Calculated properties

Crystal, Space group, System, Theory, V/N [Å3/atom], measured
palmierite-type Ba3Nb2O8, -, at 4.5 GPa, SevenNet-l3i5 (machine-learned potential), 17.1, Ba3Nb2O8 (R-3m) at ambient pressure: volume 17.29 Å³/atom (diffraction)
CdPb5Se3Te3, No. 156, -4.5% isotropic strain within the (11-20) plane, DFT-PBEsol, 28.2, -